Compound & Symmetry & Case & measured & Method & V/N [Å3/atom] \\
\hline
I6 Ir1 Li1 Rb2 & P-3m1 & at a pressure of 4 GPa & - & HSE06 hybrid DFT & 31.8 \\
Fe1 Ge2 & Fmmm & - & - & r2SCAN meta-GGA & 14.3 \\
PtAg & P-6m2 & - & - & r2SCAN meta-GGA & 16.1 \\
In2 Ir1 & C2/m & - & - & GGA-PBEsol & 19.8 \\
ordered PbSe0.5S0.25Te0.25 & Cm & [001] axis strained uniaxially by +1% & - & HISS+SOC & 29.9 \\
Ca2 F2 Se1 & I4/mmm & - & - & DFT-LDA & 16.4 \\
Al1 O4 P1 & P2_1 & - & Al1 O4 P1 (P3121): volume 12.89 Å³/atom (diffraction) & HISS & 16.1 \\
ordered InAs0.25P0.25Sb0.5 & Cm & - & - & SevenNet-l3i5 (machine-learned potential) & 32.1 \\
CsLiZnS2 & I-4m2 & - & - & rSCAN & 23.0 \\
Cu1 Li1 & Pm-3m & - & - & r2SCAN meta-GGA & 12.3 \\
Al3 Nb1 Ti2 & P-3m1 & - & - & mBEEF & 16.2 \\
C6 Si5 Sn1 & P31m & - & - & GFN1-xTB (tight binding) & 11.6 \\
Ba1 Cd1 Se4 Sn2 & C2/m & - & - & GGA-PBEsol & 27.7 \\
ordered CaAs0.25P2.75 & P1 & ε_biax = +2% in the (100) plane & - & MACE-MPA-0 (machine-learned potential) & 23.2 \\
ordered W0.75Mo0.25 & Pm-3n & - & - & MS-B86bl & 16.0 \\
Mg1 Ni1 O2 & P4/mmm & - & - & HSE06 hybrid DFT & 9.2 \\
Al2BP2As & P3m1 & - & - & GGA-PBEsol & 18.2 \\
Al1 Ni1 & Pmmn & - & Al1 Ni1 (Pm-3m): volume 11.96 Å³/atom (diffraction) & PET-OMAD-S (machine-learned potential) & 12.2 \\
trirutile-type MgBi2O6 & - & - & - & AM05 & 12.9 \\
Cu2CdSnS2TeSe & P1 & - & - & HSE06 hybrid DFT & 24.4 \\
Mn1 Ru1 Ta1 Ti1 & Cmm2 & - & - & HSE06 hybrid DFT & 14.3 \\
BaYAg4 & C2/m & - & - & PET-OMat-S (machine-learned potential) & 26.4 \\
As2 Bi1 Cd2 Sb1 Sn2 & C2 & [100] axis strained uniaxially by +1.2% & - & PBE0 & 32.2 \\
Ge1 Hf2 N1 & P6_3/mmc & - & - & GGA-PBEsol & 14.9 \\
S2 Se2 Sn1 Zn3 & Cmmm & - & - & r2SCAN meta-GGA & 19.5 \\
CsK2BiF6 & R3 & at 1.5 GPa & - & GGA-PBEsol & 20.5 \\
Fe2 Pd1 Ti3 & P4/mmm & - & - & HSEsol & 13.2 \\
Ga1 In3 N6 Sc2 & P3m1 & - & - & HSE06 hybrid DFT & 11.6 \\
Ca1 Co1 P2 Pd1 & F222 & - & - & HSE06 hybrid DFT & 15.8 \\
La2 O2 Te1 & P-3m1 & - & La2 O2 Te1 (I4/mmm): volume 22.26 Å³/atom (diffraction) & r2SCAN meta-GGA & 22.7 \\
Cl1 H1 Pb1 Se1 & C2/m & - & - & rVV10 & 25.1 \\
B20 RuSi & - & [110] axis strained uniaxially by +1% & - & HSE06 hybrid DFT & 12.9 \\